Calculated properties

Formula & Space group & Case & Method & Remark & Result & experimental value \\
\hline
monoclinic CdGe$_2$O$_5$ & C2/c, monoclinic & - & HSE06 hybrid DFT & - & volume 11.4 Å^3/atom & - \\
cubic NbNa$_3$Se$_4$ & I$\bar{4}$3m, cubic & - & r2SCAN meta-GGA & - & volume 25.8 Å^3/atom & - \\
W3VCN & Imm2 & +1.5% biaxial strain in the (010) plane & HSE12s & - & D(E) averaged from about 0.2 eV below to about 0.2 eV above E$_F$ 0.249 states/eV per atom; strain energy 12.68 meV/atom; mean in-plane stress σ$_∥$ (positive = tensile) 11.44 GPa & - \\
tetragonal Al$_3$NiLa & I$\bar{4}$m2, tetragonal & - & r2SCAN meta-GGA & - & ρ 4.750 g/cm³; mean nearest-neighbor separation 2.679 Å; lattice parameter along the a axis 4.266 Å; lattice constant c 10.70 Å; average first-shell bond length around the Al site 2.542 Å & - \\
hexagonal CoTiGe & P$\bar{6}$2m, hexagonal & - & WC & - & magnetization M 0.05 Bohr magnetons per atom & - \\
moncheite (platinum ditelluride) & - & - & r²SCAN+D3(BJ) & - & volume 24.7 Å^3/atom & volume 24.43 Å³/atom (diffraction) \\
rhombohedral MgK$_2$C$_2$O$_6$ & R$\bar{3}$m, rhombohedral & - & PBEsol0 & - & theoretical direct band gap 6.898 eV & - \\
orthorhombic AuMgSrSiGe & C222$_1$, orthorhombic & - & HSE06 hybrid DFT & - & ΔE$_f$ -0.51 eV/atom & - \\
orthorhombic SnSi$_7$ & Pmm2, orthorhombic & at 1.5 GPa & GGA-PBEsol & - & min. optical phonon freq. at Γ (imag. as negative) 70.38 cm^-1; mean κ$_{lat}$ (T = 300 K) 34.19 W/mK; average κ$_L$ at 300 K (isotopically pure) 36.53 W/mK & - \\
rhombohedral Cd$_5$S$_2$Se$_3$ & R$\bar{3}$m, rhombohedral & - & r²SCAN+SOC & doubtful: it includes the strain energy of another functional's geometry & ΔE$_f$ -0.68 eV/atom & - \\
monoclinic scandium(III) sulfide & P2$_1$/m, monoclinic & - & r2SCAN meta-GGA & - & volume 21.8 Å^3/atom & - \\
monoclinic strontium indate & C2, monoclinic & - & DD-RSH-CAM & - & theoretical direct band gap 4.044 eV & SrIn2O4 (orthorhombic, Pnma): band gap 3.67 eV (powder, diffuse reflectance) \\